Calculated properties

DFT (LDA) run on Mo3VS7Se (P3m1), -0.5% biaxial strain in the (0001) plane finished: calculated energy gap = 0.00 eV
MACE-MPA-0 (machine-learned potential) run on Cd2InGaO5 (P63/mmc), -0.8% biaxial strain in the (10-10) plane finished: cell volume per atom = 14.0 Å³ per atom
SevenNet-0 (machine-learned potential) run on TiGe (I-4m2) finished: formation energy = -0.35 eV per atom
DFT (LDA) run on Mn3Co3Pt2 (P4mm), -1.2% uniaxial strain along [110] (remark: not the ground state) finished: net magnetization = 1.98 μ_B/atom
PBE+D3(BJ) run on beta-Si₃N₄, P63 starting geometry (remark: doubtful: it includes the strain energy of another functional's geometry) finished: formation energy = -1.21 eV per atom; vs measured: formation enthalpy -828 kJ/mol (powder, 298.15 K, fluorine combustion calorimetry)
PET-OMAD-S (machine-learned potential) run on Ga2Al2N3As (Cm), -0.75% uniaxial strain along [001] finished: cell volume per atom = 13.3 Å³ per atom
DFT-PBE run on Sn₄Ge₃Si₃ (R3m) finished: frequency of the lowest Γ-point optical mode (negative values denote imaginary frequencies) = 32.80 1/cm
DFT-PBE run on NaBiSe₂ (R-3m) finished: formation energy = -0.74 eV per atom
DFT-PBEsol run on ZrTiO₄ (Pmn2₁), (001) biaxial strain, ε = +1% finished: lattice parameter a = 3.931 angstrom, unit-cell edge length b = 6.296 angstrom, lattice parameter c = 9.116 angstrom, ρ_calc = 2.990 g cm⁻³, average nearest-neighbor distance = 1.887 angstrom, minimum distance from O to its nearest neighbors = 1.797 angstrom; vs measured: unstrained ZrTiO4 (orthorhombic, Pbcn): density 5.15 g/cm³ (theoretical density from unit cell)
DFT-PBE run on Mg₅Se₂Te₃ (R3m) finished: electron effective mass m* = 0.19 m0
PET-MAD-S 1.6 (machine-learned potential) run on In₄P₂AsSb (R3m), (0001) biaxial strain, ε = +1.6% finished: E_strained − E_unstrained = 4.922 meV atom⁻¹, mean biaxial stress (tension positive) = 1.712 GPa
DFT-PBEsol run on Cd₄P₂Se (P-6m2) finished: cell volume per atom = 27.0 Å³ per atom